Computed values

crystal & space group & method & result & expt. \\
\hline
hexagonal Ca$_3$Pt$_2$AuAs$_3$ & P$\bar{6}$m2, #187 & r2SCAN+rVV10 & density 8.04 g/cm³; energy above competing phases 19 meV/atom; cohesive energy 4.61 eV/atom; states at Fermi level 0.45 per eV per atom & - \\
orthorhombic VRuSi & Pnma, #62 & PBE & density 7.28 g/cm³; energy above competing phases 108 meV/atom; cohesive energy 6.05 eV/atom; states at Fermi level 1.12 per eV per atom & - \\
hexagonal Pt$_2$TlSb & P$\bar{6}$m2, #187 & r²SCAN & formation energy -0.32 eV/atom & - \\
tetragonal K$_2$Li$_3$Bi$_4$ & I4/mmm, #139 & r²SCAN & density 6.30 g/cm³; energy above competing phases 63 meV/atom; cohesive energy 2.17 eV/atom; states at Fermi level 0.30 per eV per atom & - \\
trigonal thallium molybdate & - & r2SCAN+rVV10 & volume 19.0 Å³/atom & volume 19.68 Å³/atom (350 K, diffraction) \\
YNiAsH & P3m1 & r²SCAN & density 6.66 g/cm³; energy above competing phases -40 meV/atom; cohesive energy 4.49 eV/atom; states at Fermi level 0.23 per eV per atom & - \\
trigonal Ni$_4$Be$_3$Si$_3$ & P$\bar{3}$m1, #164 & PBEsol & formation energy -0.52 eV/atom & - \\
triclinic Na$_2$PdP$_2$O$_7$ & P$\bar{1}$, #2 & r2SCAN+rVV10 & calculated least direct gap 2.34 eV & - \\
orthorhombic K$_2$BeSe$_2$ & Ibam, #72 & r2SCAN+rVV10 & net magnetic moment 0.00 μB/atom & - \\
CaYSi2 & Amm2 & phonons alone in PBEsol, at 300 K & mean free path of electrons at 300 K 6.2 nm & - \\
tetragonal SnBrF$_3$ & P4/nmm, #129 & the Bethe-Salpeter equation (on r2SCAN's bands) & binding energy of the lowest singlet exciton by the Bethe-Salpeter equation 1.046 eV; height of the first bright exciton above the lowest singlet 0.000 meV; total oscillator strength of the first bright exciton 0.22 per nm³; best-polarised oscillator strength of the first bright exciton 0.3 per nm³; height of the lowest singlet exciton above the lowest triplet 314.4 meV & - \\
trigonal AgZnAl & P$\bar{3}$m1, #164 & r²SCAN & volume 15.8 Å³/atom & - \\